Computed values

Ga4InAsSb4 (Imm2), (100) facet, 6.5 Å film / HISS+SOC / computed Eg^dir 0.896 eV
zircon-type VYbO4 / GGA-PBEsol (remark: 4f levels left out; 4f moments left out) / computed Eg^dir 2.866 eV [observed: band gap 3.79 eV (optical absorption)]
PtSnTiS6 (R3), nanosheet, 4 layers / HSEsol (remark: doubtful: the cells may differ in a second way, such as a distortion that only some of them made, so their differences needn't come from the stated change) / computed Eg^dir 1.709 eV
Ga5PSb4 (Imm2) / HSE06 hybrid DFT / computed Eg^dir 0.684 eV
Ga4InAs4Sb (Imm2) / HSE06 hybrid DFT / computed Eg^dir 0.613 eV
Tl3In2I5 (C2/m), (110) surface, 9.2 Å film / GGA-PBEsol / computed Eg^dir 1.905 eV
GaZn2AgS4 (I-42m), (100) facet, 11.0 Å film / HSE06 hybrid DFT / computed Eg^dir 2.495 eV
PdNa2Se2 (Cmc21), (100) facet, 7.4 Å film / HISS / computed Eg^dir 1.150 eV
MgHg2SSe2 (Cmc21), (100) surface, 12.7 Å film / HSE12 / computed Eg^dir 2.287 eV
NbAgRb2S4 (Fddd), (100) facet, 5.8 Å film / HSE06 hybrid DFT / computed Eg^dir 1.082 eV
scheelite WCaO4, (101) facet, 4.7 Å film / HSE06 hybrid DFT / computed Eg^dir 6.607 eV
BiSc2SbO8 (Cmmm), (010) facet, 3.5 Å film / HSE06 hybrid DFT / computed Eg^dir 2.519 eV
Al4InSb5 (I-4m2), (100) facet, 4.4 Å film / HISS+SOC / computed Eg^dir 1.993 eV
HgK2GeSe4 (I-42m), (100) facet, 4.0 Å film / r2SCAN meta-GGA / computed Eg^dir 2.475 eV
NbS2Br2 (C2/m), nanosheet, 1 layer / DFT-LDA / computed Eg^dir 1.644 eV
Zn3BeTe4 (I-42m), (100) facet, 14.9 Å film / HISS / computed Eg^dir 2.040 eV
TlLi2AsS4 (I-42m), (100) facet, 9.9 Å film / HSE06 hybrid DFT / computed Eg^dir 2.957 eV
AlGaNAs (Pmn21), (100) facet, 6.9 Å film / HSE06 hybrid DFT / computed Eg^dir 2.299 eV
Al2BaS4 (P4/nbm), (100) facet, 15.3 Å film / HSE06 hybrid DFT / computed Eg^dir 4.562 eV [observed: bulk Al2BaS4 (cubic, Pa-3): band gap 4.1 eV]
InCdAgSe3 (Cm) / HSE12s / computed Eg^dir 0.890 eV
K2RbI3 (P-3m1), (11-20) facet, 12.6 Å film / HSE03 / computed Eg^dir 4.138 eV
MoWS3Se (P2/m) / rev-vdW-DF2 / computed Eg^dir 1.400 eV
CsO (Cmce), (110) surface, 13.3 Å film / r2SCAN+D4 / computed Eg^dir 1.578 eV
Sc4GeO8 (C2/m) / HSEsol / computed Eg^dir 5.355 eV
Y2MgGeO6 (R-3), (11-20) facet, 10.8 Å film / HSE06 hybrid DFT / computed Eg^dir 5.049 eV
Na3Sr3Sb2Bi, (10-10) film, about 14 Å thick (on the ordered crystal's own axes), with Ba for the outermost Sr / HSE06 hybrid DFT / computed Eg^dir 0.885 eV
NbAlSc2O7 (Cm), (010) facet, 8.9 Å film / HSEsol / computed Eg^dir 5.459 eV
TlAsF6 (R-3), (11-20) surface, 11.3 Å film / HSE06 hybrid DFT / computed Eg^dir 6.735 eV
TiWO5 (Cm), (010) surface, 3.8 Å film / HSE06 hybrid DFT / computed Eg^dir 4.329 eV
GaSb (R-3m), (11-20) facet, 8.7 Å film / HSE06 hybrid DFT / computed Eg^dir 1.210 eV [observed: bulk GaSb (zincblende, F-43m): band gap 0.67 eV (300 K)]
Sr2Sb2Te (I4/mmm), (100) surface, 4.3 Å film / HSE06 hybrid DFT / computed Eg^dir 1.065 eV
CoLaPoO6 (P312) / HISS / computed Eg^dir 3.495 eV